DFT results

Calculations on trigonal Mg5 O6 Zn1 in P31m (sheared by +0.75% between the [11-20] and [0001] axes) with GGA-PBEsol yield an average electron effective mass of 0.31 mₑ.

With HSE06@PBE, we obtain for orthorhombic Mg2 O3 Zn1 in Immm (-1% (010) biaxial strain) a calculated minimum direct band gap of 5.021 eV.

With GGA-PBEsol, we obtain for orthorhombic Ba1 O6 Ru1 Sr1 Zr1 in Pmmm a formation energy from the elements of -2.63 eV atom⁻¹.

Calculations on orthorhombic Al1 As4 Ga3 in Pmm2 (+2% (100) biaxial strain) with GGA-PBE (remark: without LO-TO splitting) yield a highest phonon wavenumber at q = 0 (without LO–TO splitting) of 345 1/cm.

Calculations on tetragonal Co7 Fe8 Pt1 in P4/mmm with EAM (force field) yield an atomic volume of 11.4 Å³/atom.

With GGA-PBE, we obtain for Fe3PbSn in R-3m an atomic volume of 17.1 Å³/atom.

With GGA-PBE, we obtain for monoclinic K1 Na1 Pt4 S3 Se3 in Cm (+1.6% (001) biaxial strain) a longest Na bond length in the first coordination shell of 3.152 angstrom and a strain perpendicular to the (001) plane of -1.646 %.

Calculations on a two-dimensional (2D) nanosheet of S4 Sn1 Zr1 with optB88-vdW yield a calculated bandgap of 0.22 eV.

Calculations on bcc silver with LDA (VWN) (remark: doubtful: it includes the strain energy of another functional's geometry) yield an energy relative to the R-3m phase of 31.78 meV per atom.

Calculations on ScB7N8 in Cm (+2% uniaxial strain along [010]) with PBE+D3(BJ) yield a total energy per atom referenced to zero strain of 7.891 meV per atom and a uniaxial tensile stress (negative in compression) of 13.37 GPa.

Experiment gives unstrained CaSi2 (layered Zintl phase, R-3m) a highest zone-centre phonon of 415 cm⁻¹ (powder, Raman spectroscopy). Calculations on trigonal calcium disilicide in P-3m1 (using the BaSi<sub>2</sub> cell parameters) with PET-OMat-S (machine-learned potential) (remark: without LO-TO splitting) yield a highest phonon wavenumber at q = 0 (without LO–TO splitting) of 347 1/cm.

With MACE-MPA-0 (machine-learned potential), we obtain for monoclinic Cu1 Zr1 in Cm (-1.2% (100) biaxial strain) an atomic volume of 17.7 Å³/atom.